Calculated properties

## Mg2FeH6 (magnesium iron hexahydride) [Fm-3m]
PBEsol results
remark: without LO-TO splitting
top optical phonon: 1924 cm⁻¹
expt.: highest zone-centre phonon 1873 cm⁻¹ (Raman and inelastic neutron scattering)

## AlB2-type zirconium diboride, +1.5% [0001]/[1-100] shear strain
r2SCAN results
remark: without LO-TO splitting
top optical phonon: 770 cm⁻¹

## Ti2Sn [P63/mmc], -3% biaxial strain in the (0001) plane
HSE06 results
remark: without LO-TO splitting
top optical phonon: 315 cm⁻¹

## BeZnSe2 [P-4m2]
r2SCAN results
remark: without LO-TO splitting
top optical phonon: 513 cm⁻¹

## Cs2TaOF5 [I4mm]
MACE-MPA-0 (machine-learned potential) results
remark: without LO-TO splitting
top optical phonon: 833 cm⁻¹

## Al3GaC2O2 [Fmm2], uniaxial [010] strain of -0.8%
PBEsol results
remark: without LO-TO splitting
top optical phonon: 803 cm⁻¹

## RuCu8 [I4/mmm], at 9 GPa
r2SCAN results
remark: without LO-TO splitting
top optical phonon: 261 cm⁻¹

## AuNi [Pm-3m]
vdW-DF3-opt2 results
remark: without LO-TO splitting
top optical phonon: 204 cm⁻¹

## CdAl2Te4 [P4/nbm]
MACE-MPA-0 (machine-learned potential) results
remark: without LO-TO splitting
top optical phonon: 321 cm⁻¹

## L12 NbRh3
PBEsol results
remark: without LO-TO splitting
top optical phonon: 221 cm⁻¹

## KLiSnS2 [C2/m], at 4 GPa
PBEsol results
remark: without LO-TO splitting
top optical phonon: 497 cm⁻¹

## ScIn2AlN4 [Amm2]
PBEsol results
remark: without LO-TO splitting
top optical phonon: 642 cm⁻¹

## tetragonal copper cadmium germanium selenide, uniaxial [100] strain of +0.8%
PET-OMat-S+D3(BJ) (machine-learned potential) results
remark: without LO-TO splitting
top optical phonon: 266 cm⁻¹
expt.: unstrained Cu2CdGeSe4 (Pmn21): highest zone-centre phonon 277 cm⁻¹ (powder, 295 K, micro-Raman)

## VIr5 [P4/mmm], in the unit cell of VPt5
r2SCAN results
remark: without LO-TO splitting
top optical phonon: 226 cm⁻¹

## Cd4Zn3S6Se [R3m], biaxially strained by -1% in the (0001) plane
SevenNet-l3i5 (machine-learned potential) results
remark: without LO-TO splitting
top optical phonon: 312 cm⁻¹

## 1T-tin(IV) selenide [P-3m1], uniaxial [1-100] strain of +0.75%
rVV10 results
remark: without LO-TO splitting
top optical phonon: 220 cm⁻¹